{"compound": "AlSb", "method": "revTPSS", "average volume per atom [Å^3/atom]": 29.5, "expt.": "volume = 28.86 Å³/atom (diffraction)"}
{"compound": "HfSi5C6", "space_group": "#156", "method": "SevenNet-l3i5+D3(BJ) (machine-learned potential)", "ΔEf [eV per atom]": -0.20}
{"compound": "InLi3O2", "space_group": "#166", "system": "at 7.5 GPa", "method": "PBEsol", "lowest zone-center optical phonon frequency (negative if imaginary) [cm⁻¹]": -205.1}
{"compound": "Fe2Co3Ni2", "space_group": "I4mm", "system": "+1.2% uniaxial strain along [110]", "method": "PBE", "unit-cell parameter a [Å]": 2.486, "c-axis lattice parameter [Å]": 25.30, "density [g/cm^3]": 8.620, "average distance from each atom to its closest neighbor [Å]": 2.468, "shortest Co nearest-neighbour distance [Å]": 2.443, "maximum distance from Co to its first-shell neighbors [Å]": 2.581}
{"compound": "NbMo2ReS8", "space_group": "#156", "system": "+3% biaxial strain in the (0001) plane", "method": "LDA", "magnetic moment [μB per atom]": 0.00}
{"compound": "HfWO5", "space_group": "#31", "system": "-0.5% biaxial strain in the (010) plane", "method": "PBE0@PBE", "calculated min. direct gap [eV]": 3.053}
{"compound": "BiFeO3", "space_group": "#221", "method": "PBEsol", "density [g/cm^3]": 9.467, "average distance from each atom to its closest neighbor [Å]": 2.057, "unit-cell parameter a [Å]": 3.800, "shortest interatomic distance involving Bi [Å]": 2.687, "expt.": "BiFeO3 (phase not stated): density = 8.38 g/cm³ (ceramic, X-ray density, nominal composition, minor impurity phases present, X-ray diffraction)"}
{"compound": "Zn4HgS5", "space_group": "I-4m2", "method": "Stillinger-Weber (force field)", "remark": "without LO-TO splitting", "top zone-centre optical mode [cm⁻¹]": 462}
{"compound": "CuRu2P2I2", "space_group": "#216", "method": "MACE-MPA-0 (machine-learned potential)", "ΔEf [eV per atom]": -0.17}
{"compound": "wurtzite MgO", "space_group": "P63mc", "method": "HSEsol", "calculated bandgap [eV]": 4.99, "expt.": "MgO (Fm-3m): band gap = 7.8 eV"}
{"compound": "ordered ZnS0.5Se0.5", "space_group": "#156", "method": "PBEsol", "directionally averaged hole effective mass (harmonic mean) [m0]": 0.337}
{"compound": "NiFe", "space_group": "#166", "method": "MEAM (force field)", "average volume per atom [Å^3/atom]": 11.5, "expt.": "NiFe (P4/mmm): volume = 11.49 Å³/atom (diffraction)"}
{"compound": "HgZnSSe", "space_group": "R3m", "system": "+3% biaxial strain in the (0001) plane", "method": "LAK", "energy relative to the unstrained structure [meV/atom]": 12.34, "mean in-plane stress (negative in compression) [GPa]": 2.480}
{"compound": "ordered Ga0.25Al0.75N", "space_group": "#6", "system": "Pm order with 42% unlike pairs", "method": "PBEsol", "calculated bandgap [eV]": 3.50, "expt.": "Ga0.25Al0.75N (alloy, wurtzite, P63mc): band gap = 5.25 eV (film, 300 K, deep-UV photoluminescence)"}
{"compound": "monoclinic HfO2", "space_group": "#14", "system": "+1.5% biaxial strain in the (001) plane", "method": "PW91", "calculated bandgap [eV]": 3.88, "expt.": "unstrained HfO2 (monoclinic, P21/c): band gap = 5.8 eV"}
{"compound": "B1 PbSe", "method": "LDA (VWN)", "calculated bandgap [eV]": 0.26, "expt.": "band gap = 0.27 eV (powder, diffuse reflectance)"}
{"compound": "ordered MoTe0.5S1.5", "space_group": "#8", "system": "+3% uniaxial strain along [001]", "method": "CHGNet 0.3.0+D3(BJ) (machine-learned potential)", "average volume per atom [Å^3/atom]": 18.8}
{"compound": "Cu4Mn", "space_group": "#166", "system": "at 4.5 GPa", "method": "PBE", "average volume per atom [Å^3/atom]": 11.7}
{"compound": "GeSSe", "system": "sheet, +1.2% uniaxial strain in its plane, at right angles to a shortest lattice vector", "method": "PW91", "remark": "doubtful", "electron affinity (EA) [eV]": 5.67}
{"compound": "ordered AlP0.25As0.75", "space_group": "#215", "method": "PBEsol+SOC", "calculated bandgap [eV]": 1.14}
{"compound": "Cs4Co3ZnF12", "space_group": "#5", "method": "r²SCAN", "magnetic moment [μB per atom]": 0.45}
{"compound": "CuAl3", "space_group": "#221", "method": "LDA", "ΔEf [eV per atom]": -0.05}
{"compound": "gamma-CuCl", "system": "-1.5% biaxial strain in the (110) plane", "method": "PBE+D3(BJ)", "remark": "without LO-TO splitting", "top zone-centre optical mode [cm⁻¹]": 184, "expt.": "unstrained CuCl (F-43m): highest zone-centre phonon = 166 cm⁻¹ (4.2 K, inelastic neutron scattering)"}
{"compound": "Na2HCl", "space_group": "#166", "method": "PBEsol", "directionally averaged hole effective mass (harmonic mean) [m0]": 1.956, "arithmetic mean of the Voigt and Reuss shear moduli [GPa]": 14.14, "VRH Young's modulus [GPa]": 35.48, "c11 [GPa]": 41.19, "c12 [GPa]": 17.26}